crystal	space group	experiment	functional	V/N [Å³/atom]
TiBrF3	P4/mmm	-	r2SCAN+rVV10	18.3
lutetium titanium carbide (LuTi4C5)	R-3m	-	DFT-r2SCAN	10.9
MnCsCl2F	R3m	-	r2SCAN+rVV10	24.9
Ti2ZrN3I3	Pmmn	-	DFT-PBE	25.1
rubidium chromium oxide (RbCrO2)	P63/mmc	-	r2SCAN+rVV10	12.8
palladium sulfide (Pd4S)	I41/amd	-	r2SCAN+rVV10	15.5
Ti4Fe5Co7 intermetallic	P-43m	-	DFT-r2SCAN	12.3
sodium tin selenide (Na4SnSe4)	P-421c	-	r2SCAN+rVV10	26.4
potassium molybdenum chloride (KMoCl3)	C2/c	-	r2SCAN+U	29.1
sodium oxide (Na2O)	Pnma	Na2O (Fm-3m): volume 14.25 Å³/atom (diffraction)	DFT-r2SCAN	12.9
potassium mercury selenide (K2Hg3Se4)	Pbcn	-	r2SCAN+rVV10	29.0
ZrGe2O6	C2/m	-	DFT-HSE06	10.8
tetragonal CaRbF3	-	CaRbF3 (Pm-3m): volume 17.56 Å³/atom (diffraction)	r2SCAN+rVV10	17.2
rubidium chromium manganese phosphide (Rb3CrMn2P3)	Cmme	-	r2SCAN+rVV10	24.0
potassium platinum gold carbide (K3PtAuC4)	P63mc	-	DFT-r2SCAN	26.4
PbSiO3	R3m	PbSiO3 (P2/c): volume 14.93 Å³/atom (diffraction)	DFT-r2SCAN	18.0
Ba2Pd3Zn14 intermetallic	R-3m	-	DFT-r2SCAN	17.5
SnGeTe2	Pmn21	-	rev-vdW-DF2	30.1
Li2AuAs	Cmcm	-	DFT-r2SCAN	17.6
PtSiSb	Pbca	volume 18.99 Å³/atom (diffraction)	DFT-r2SCAN	19.5
Hf2BSe MAX phase	-	-	DFT-PBE	17.0
RhCuZn2 intermetallic	P4/mmm	-	DFT-r2SCAN	12.9
Bi2CoHfO6	P21/c	-	r2SCAN+U	13.0
lithium gadolinium chloride (LiGdCl4)	I41/a	volume 22.91 Å³/atom (diffraction)	r2SCAN+rVV10	22.6